Computed values

PBE predicts that PtP [P63/mmc, hexagonal] has a formation energy of -0.27 eV/atom.
PBE gives delta′-Ti2N a volume of 12.7 Å³/atom. In the lab, Ti2N (I41/amd) shows a volume of 12.58 Å³/atom (diffraction).
G0W0@r2SCAN (with r2SCAN's spin-orbit coupling added) predicts that PbBrCl [P-62m, hexagonal] has a calculated least direct gap by G0W0 with spin-orbit coupling of 3.63 eV and a calculated excess of the least direct gap over the band gap by G0W0 with spin-orbit coupling of 0.00 eV.
r2SCAN+rVV10 predicts that TlSb2AsTe2 [P-3m1, trigonal] has a density of 7.21 g/cm³, an energy above competing phases of 54 meV/atom, a cohesive energy of 2.78 eV/atom and a states at Fermi level of 0.01 per eV per atom.
PBE predicts that Ca2FeO3Cl [P4/nmm, tetragonal] has a net magnetic moment of 0.00 μB/atom.
r2SCAN+rVV10 predicts that CdSb6S8I4 [P-1, triclinic] has a calculated band gap of 1.73 eV.
r2SCAN gives Hf2CN [Fd-3m] a density of 13.19 g/cm³, an energy above competing phases of -5 meV/atom, a cohesive energy of 7.84 eV/atom and a states at Fermi level of 0.22 per eV per atom.
r2SCAN+rVV10 gives K35PtF39 [P4/m, tetragonal] (ISPIN = 1) a volume of 19.4 Å³/atom.
r2SCAN predicts that CrFe2SnGe2 [Amm2] has a volume of 16.2 Å³/atom.
r2SCAN gives NaVI3 [R-3, rhombohedral] a largest atomic moment of 2.69 μB, a magnetisation of 0.21 T and a lead of parallel spins over the best other order of 0.0 meV per magnetic atom.
r2SCAN gives Cs2KCoF6 [Fm-3m, cubic] a density of 4.54 g/cm³, an energy above competing phases of -41 meV/atom and a cohesive energy of 4.01 eV/atom.
r2SCAN+rVV10 predicts that Tl2Cd2Te3 [Cmc21, orthorhombic] has a formation energy of -0.42 eV/atom.
r2SCAN gives ReFeP [Pnma, orthorhombic] a formation energy of -0.27 eV/atom.
r2SCAN+U predicts that Li4GaCr3O8 [P2/m, monoclinic] has a net magnetic moment of 0.00 μB/atom.
r2SCAN gives GdAg4In [F-43m, cubic] a net magnetic moment of 0.00 μB/atom.
G0W0@r2SCAN, before the exciton predicts that orthorhombic CaTiO3 [Pnma] has a calculated band gap by G0W0, before the exciton of 4.24 eV.
r2SCAN+D4 predicts that Sc2Ga2Te5 [P3m1] has a formation energy of -0.96 eV/atom.
r2SCAN+rVV10 predicts that Rb4V2O7 [C2/m, monoclinic] has a density of 3.80 g/cm³, an energy above competing phases of -13 meV/atom and a cohesive energy of 5.04 eV/atom.
r2SCAN+rVV10 predicts that Rb2PbCrCl6 [P-1, triclinic] has a volume of 28.0 Å³/atom.
r2SCAN gives Ta4As3Te [P-6m2, hexagonal] a net magnetic moment of 0.00 μB/atom.
r2SCAN predicts that PrAcI6 [P-6, hexagonal] has a density of 5.62 g/cm³ and an energy above competing phases of 21 meV/atom.
PBE predicts that Li3Mn4Co5Ge4 [P-43m, cubic] has a largest atomic moment of 2.99 μB, a magnetisation of 0.89 T, a size of the spin polarisation at Fermi level of 29 % and a lead of parallel spins over the best other order of 79 meV per magnetic atom.
HSE06 gives T2-MgAl2C2 [P-3m1, trigonal] a net magnetic moment of 0.00 μB/atom.
RPBE predicts that LuCuTe2 [P3m1, trigonal] (compare: mixture) has a volume in RPBE of 28.94 Å³ per atom and a formation energy in RPBE of -0.804 eV per atom.